Simulation summary

rhombohedral PbCdI4 (R-3m) was studied in PBE+rVV10L, where its average volume per atom equals 39.8 Å^3/atom.
trigonal MgZnO2 (P3m1) (under uniaxial strain of +3.6% in the [0001] direction, other dimensions fixed) was studied in rigid-ion Morse (force field), where its E(ε) − E(0) equals 7.305 meV/atom and its tension-positive uniaxial stress equals 5.525 GPa.
tetragonal CsTlIBr (P4/mmm) was studied in GW (G₀W₀@LDA), where its theoretical direct gap Eg,dir equals 4.390 eV.
body-centered tetragonal In was studied in PBE+D3, where its average volume per atom equals 26.7 Å^3/atom. Experimentally, it has a volume of 26.14 Å³/atom (diffraction).
tetragonal Ce2RuAlO6 (I4/m) was studied in DFT-PBE, where its average volume per atom equals 11.5 Å^3/atom.
A sheet of WZrS4 (at the lattice parameters of WMoS4) was studied in DFT-PBEsol, where its WF equals 5.90 eV.
monoclinic Hf3Zr3N4O6 (Cm) (uniaxially strained by +1% along [010]) was studied in PET-MAD-S 1.6 (machine-learned potential), where its E(ε) − E(0) equals 0.854 meV/atom and its tension-positive uniaxial stress equals 1.982 GPa.
Ca2ZrSnO6 (P4/mmm) was studied in GW (G₀W₀@PBE), where its theoretical direct gap Eg,dir equals 4.391 eV.